{"formula": "ordered HoOBr0.6Cl0.4", "sg": "#129", "xc": "r2SCAN+rVV10", "bulk modulus B [GPa]": 49}
{"formula": "Cs2LiCo(CN)6", "sg": "#225", "case": "NM calculation", "xc": "r2SCAN+rVV10", "bulk modulus B [GPa]": 32}
{"formula": "YCu2", "sg": "#74", "xc": "DFT-r2SCAN", "bulk modulus B [GPa]": 88}
{"formula": "stannite-type Cu2CoSnSe4", "xc": "DFT-r2SCAN", "bulk modulus B [GPa]": 65, "measured": "bulk modulus = 51.2 GPa (stannite, ceramic, 300 K, ultrasonic)"}
{"formula": "Hf2ReRu3Si2", "sg": "#224", "xc": "DFT-PBE", "bulk modulus B [GPa]": 228}
{"formula": "Ca2Ga2O5", "sg": "Ima2", "xc": "DFT-r2SCAN", "bulk modulus B [GPa]": 145}
{"formula": "MnFeCoSi", "sg": "#216", "xc": "DFT-r2SCAN", "bulk modulus B [GPa]": 238}
{"formula": "Pt2Mo-type VNi2", "sg": "#71", "xc": "DFT-r2SCAN", "bulk modulus B [GPa]": 235}